First-principles data

* LaCrC2 (Amm2): r2SCAN meta-GGA crystallographic density D_x 6.04 g/cm³, density of states at the Fermi energy 0.344 per eV per atom
* monoclinic KReCl₅ (C2/c): r2SCAN meta-GGA crystallographic density D_x 3.29 g/cm³, E_compound − E_competing phases 89 meV/atom, cohesive energy (E_coh) 3.35 eV atom⁻¹
* triclinic Sr₂Hf₂Ta₂O₁₁ (P1̄): HSE06 hybrid DFT calculated band gap 5.08 eV
* orthorhombic YPd₂ (Imma), (112) facet: r2SCAN meta-GGA surface energy σ 1.20 J m⁻²
* tetragonal Ba₅Pt₂Tl (I4/mcm): r2SCAN meta-GGA crystallographic density D_x 7.10 g/cm³, cohesive energy (E_coh) 3.61 eV atom⁻¹, density of states at the Fermi energy 0.784 per eV per atom
* monoclinic Ba₂AlH₇ (C2/c): r2SCAN meta-GGA E_form -0.54 eV atom⁻¹
* Li3AlF6 (R3): DD-r²SCANH DD-r2SCANH minimum direct gap minus fundamental gap 0.04 eV
* trigonal Li₂GeF₆ (P3̄1m): r2SCAN meta-GGA crystallographic density D_x 3.85 g/cm³, cohesive energy (E_coh) 4.32 eV atom⁻¹
* ScHSe (P-6m2): diffusion Monte Carlo on cohesion (with LDA's fixed nodes, against r²SCAN+rVV10) diffusion Monte Carlo correction to the cohesive energy -0.19 eV atom⁻¹, reduction in cohesive energy by diffusion Monte Carlo 0.19 eV atom⁻¹
* CaSnO3 (R-3): r2SCAN meta-GGA calculated band gap 3.79 eV; vs observed: band gap = 4.4 eV (powder, optical absorption)
* Tl2ZnBr4 (P42/nnm): r²SCAN+rVV10 crystallographic density D_x 6.15 g/cm³, E_compound − E_competing phases 33 meV/atom, cohesive energy (E_coh) 2.72 eV atom⁻¹
* hexagonal LaCo₃Ni₂ (P6/mmm): r2SCAN meta-GGA E_compound − E_competing phases 101 meV/atom, density of states at the Fermi energy 0.90 per eV per atom